Simulation summary

## SnSi$_{9}$ (I$\bar{4}$m2, #119), uniaxial strain ε = -1% along [001]
GGA-PBEsol results
remark: without LO-TO splitting
top zone-centre optical mode: 493 cm-1

## Ta$_{2}$Nb$_{2}$TiWN$_{6}$ (P$\bar{6}$, #174)
PET-OMat-S (machine-learned potential) results
incompressibility: 281 GPa

## ZnCu$_{2}$ (I4/mmm, #139), -1% equibiaxial strain in (001)
revPBE results
mean atomic volume: 13 A^3/atom

## Cs$_{3}$ZnBr$_{5}$ (I4/mcm, #140), -3% equibiaxial strain in (001)
rSCAN results
theoretical VBM–CBM gap: 4.3 eV

## Tl$_{2}$TeCl$_{6}$ (Fm$\bar{3}$m, #225), under uniaxial strain of +2% in the [001] direction, other dimensions fixed
DFT-LDA results
average distance from each atom to its closest neighbor: 2.726 angstrom
minimum distance from Te to its nearest neighbors: 2.518 angstrom
distance from Te to its farthest first-shell neighbor: 2.528 angstrom

## NiAs-type nickel(II) sulfide, +2.4% equibiaxial strain in (0001)
r²SCAN results
mean atomic volume: 13 A^3/atom
experiment: unstrained NiS (P63/mmc): volume 13.71 Å³/atom (300 K, diffraction)

## TaNb7C8 (P2/m), +1% biaxial strain in the (001) plane
PET-OMat-S (machine-learned potential) results
energy relative to the unstrained structure: 3.184 meV per atom
average in-plane stress (σ$_{xx}$ + σ$_{yy}$)/2 (tensile > 0): 4.473 GPa

## pyrochlore indium germanate, (001) in-plane biaxial strain of +3.6%, no out-of-plane cell relaxation
GGA-PBEsol results
average electron effective mass: 0.14 m0

## Si2GeN4 (P21/m), +1% uniaxial strain along [010]
GGA-PBE results
remark: doubtful
average electron effective mass: 0.44 m0

## PbRuSe$_{4}$ (Cmmm, #65)
HSE results
theoretical VBM–CBM gap: 0.0 eV

## CoCuAl2 (P4/mmm)
GGA-PBE results
net spin moment: 0.1 Bohr magnetons per atom

## CoVSe$_{4}$ (Cmmm, #65), P = 5 GPa
BLYP results
mean atomic volume: 20 A^3/atom

## Ga$_{4}$AlP$_{5}$ (Cm, #8), -1% equibiaxial strain in (001)
HSE06@PBE results
theoretical VBM–CBM gap: 2.2 eV

## wurtzite zinc oxide (P6$_{3}$mc, #186), uniaxial strain ε = +2% along [0001]
GGA-PBE results
cell parameter a: 3.267 angstrom
c-axis length: 5.412 angstrom
density ρ: 5.403 g/cm³
average distance from each atom to its closest neighbor: 2.007 angstrom
minimum distance from Zn to its nearest neighbors: 2.007 angstrom
distance from Zn to its farthest first-shell neighbor: 2.020 angstrom
experiment: unstrained ZnO (hexagonal, P63mc): density 5606 kg/m³ (293 K); unstrained ZnO (wurtzite, P63mc): a = 3.25, c = 5.21 Å (300 K)

## PbSn$_{3}$Ge$_{4}$ (Amm2, #38)
GGA-PBE results
density ρ: 5.780 g/cm³
average distance from each atom to its closest neighbor: 2.698 angstrom
cell parameter a: 4.427 angstrom
unit-cell parameter b: 8.843 angstrom
c-axis length: 12.53 angstrom
average of the 4 shortest interatomic distances from the Sn site: 2.699 angstrom

## tetragonal barium titanate
PET-OMat-S+D3(BJ) (machine-learned potential) results
mean atomic volume: 13 A^3/atom
experiment: volume 12.85 Å³/atom (diffraction)

## InGa2P2As (P3m1), at 6 GPa
GFN1-xTB (tight binding) results
mean atomic volume: 22 A^3/atom

## Al3PAs2 (P3m1)
GFN1-xTB (tight binding) results
shear modulus (VRH average): 31.05 GPa
aggregate Young's modulus Y (VRH): 80.88 GPa
c$_{11}$: 117.8 GPa
c$_{12}$: 47.85 GPa
c$_{13}$: 39.34 GPa
c$_{33}$: 126.0 GPa

## K$_{2}$TaNbO$_{6}$ (P4/mmm, #123), under uniaxial strain of +2.4% in the [001] direction, other dimensions fixed
PET-OMat-S (machine-learned potential) results
lowest q = 0 optical phonon frequency ν$_{opt}$ (minus sign if imaginary): -267.5 cm-1

## Hf$_{4}$ZrSe$_{10}$, nanosheet
DFT-LDA results
theoretical VBM–CBM gap: 0.3 eV

## Sc2GaAlN4 (P4/mmm)
GGA-PBEsol results
theoretical minimum direct band gap: 0.682 eV

## BaSrTiSnO$_{6}$ (F$\bar{4}$3m, #216)
GGA-PBEsol results
total (electronic + ionic) dielectric constant: 42

## InAuAl2P4 (Pmm2), -1.6% uniaxial strain along [010]
GGA-PBEsol results
DOS within ~0.2 eV of E$_{F}$: 0.316 states/eV per atom
energy relative to the unstrained structure: 0.778 meV per atom
σ (uniaxial, tension positive): -0.976 GPa

## ZrTi (Pm$\bar{3}$m, #221), P = 5 GPa
GGA-PBE results
cell parameter a: 3.364 angstrom
density ρ: 6.066 g/cm³
average distance from each atom to its closest neighbor: 2.914 angstrom
minimum distance from Ti to its nearest neighbors: 2.914 angstrom
distance from Ti to its farthest first-shell neighbor: 2.914 angstrom
volumetric strain: -4.715 %